First-principles data

| crystal | symmetry | case | expt. | functional | remark | result |
|---|---|---|---|---|---|---|
| BP | P4_2/mnm, No. 136 | - | - | HSE06 with spin-orbit coupling | - | excess of the least direct gap over the band gap by HSE06 with spin-orbit coupling 0.98 eV; narrowing of HSE06's band gap by spin-orbit coupling 0.02 eV |
| GaAl4Cr2V5O18 | P-1, No. 2 | (1-10) facet | - | DFT-r2SCAN | - | surface energy 1.5 J/m² |
| NdCuS2 | P2_1/c, No. 14 | - | - | the study of doping limits (r2SCAN, against HSE06's band edges) | - | n-type doping limit below the conduction-band bottom 0.91 eV; p-type doping limit above the valence-band top -0.15 eV |
| LiNiVO4 | P4122 | - | - | DFT-r2SCAN | - | net magnetic moment 0.0 μB per atom |
| Ta2WB2 | P4/mbm | - | - | DFT-r2SCAN | - | bulk modulus 306 GPa |
| Ba3Ag2Sc2O5Te2 | I4/mmm, No. 139 | - | - | r2SCAN, of the electrons alone, at long wavelengths | - | birefringence 0.027; refractive index 2.427 |
| BaLa2GeS2 | P-3m1, No. 164 | (01-12) facet | - | DFT-r2SCAN | - | surface energy 0.5 J/m² |
| ZnIn11N12 | P31m, No. 157 | (11-21) facet | - | DFT-r2SCAN | - | surface energy 1.7 J/m² |
| PtAg2 | Cmcm | (110) surface | - | r2SCAN+rVV10 | - | surface energy 1.7 J/m² |
| Sc2BiSb | R-3m, No. 166 | (10-14) facet | - | DFT-r2SCAN | - | surface energy 0.6 J/m² |
| AgInTe2 | I-42d, No. 122 | - | - | HSE06+D3 | - | net magnetic moment 0.0 μB per atom |
| Ti2HgH | P4/nmm | - | - | DFT-r2SCAN | - | shear modulus 37 GPa; Young's modulus 101 GPa |
| CuInSe2 | P2/m, No. 10 | - | CuInSe2 (I-42d): cohesive energy 3.239 eV per atom (heat of atomization); CuInSe2 (chalcopyrite, I-42d): density 5.77 g/cm³ | r2SCAN+rVV10 | - | density 5.82 g/cm³; energy above competing phases 85 meV/atom; cohesive energy 3.50 eV/atom |
| CsSc4FeOsTe2 | P4/mmm, No. 123 | - | - | DFT-r2SCAN | the magnetic order is undecided | net magnetic moment 0.1 μB per atom |
| CeTh3C4 | P4/mmm | (110) surface | - | r2SCAN+rVV10 | - | surface energy 1.0 J/m² |
| CaLu2HfSe6 | Cmcm, No. 63 | V_Se^0 center | - | DFT-r2SCAN | - | change of the net moment by a vacancy 0.00 μB |
| CuNbO4 | P2/c | - | - | DFT-r2SCAN | - | volume 11 Å³ per atom |
| SnGe3 | P-4m2, No. 115 | (110) facet | - | DFT-r2SCAN | - | surface energy 0.9 J/m² |
| MgNi2Sn | Fm-3m | - | volume 14.17 Å³/atom (diffraction) | DFT-r2SCAN | - | volume 14 Å³ per atom |
| wolframite-type InVO4 | P2/c | - | - | r2SCAN+rVV10 | - | formation energy -2.3 eV per atom |
| LaFeGe2 | P-1, No. 2 | - | - | DFT-r2SCAN | - | formation energy -0.6 eV per atom |
| LiInSe2 | P-4m2, No. 115 | - | - | r2SCAN+rVV10 | - | formation energy -1.0 eV per atom |
| Mn2FeO5 | Cmcm, No. 63 | V_O^0 center, O-rich | - | DFT-r2SCAN | - | formation energy 2.6 eV |
| MoC | Immm, No. 71 | (001) facet | - | DFT-PBEsol | - | surface energy 2.4 J/m² |
| Ta2WAu | Fm-3m, No. 225 | (110) facet | - | RPBE | - | adsorption energy of H by RPBE -0.73 eV |
| Ir2PtIn2S2 | C2/m, No. 12 | - | - | DFT-HSE06 | - | calculated band gap 0.0 eV |
| Pd2Cu12AgAu9 | P4mm | - | - | DFT-r2SCAN | - | formation energy -0.1 eV per atom |
| NaNd3SiS7 | P6_3, No. 173 | - | - | DFT-r2SCAN | - | bulk modulus 69 GPa |
| Sr2Cu2CoO2S2 | I4/mmm, No. 139 | - | - | DFT-HSE06 | - | calculated least direct gap 2.64 eV |
| LuWN3 | P2_1/m, No. 11 | - | - | DFT-r2SCAN | - | volume 15 Å³ per atom |
| Cd16Be3SnS20 | I-4, No. 82 | (130) facet | - | DFT-r2SCAN | - | surface energy 0.4 J/m² |
| CaY2Sb2Te | Immm, No. 71 | - | - | DFT-r2SCAN | - | density 5.28 g/cm³; energy above competing phases 72 meV/atom; cohesive energy 4.45 eV/atom; states at Fermi level 0.02 per eV per atom |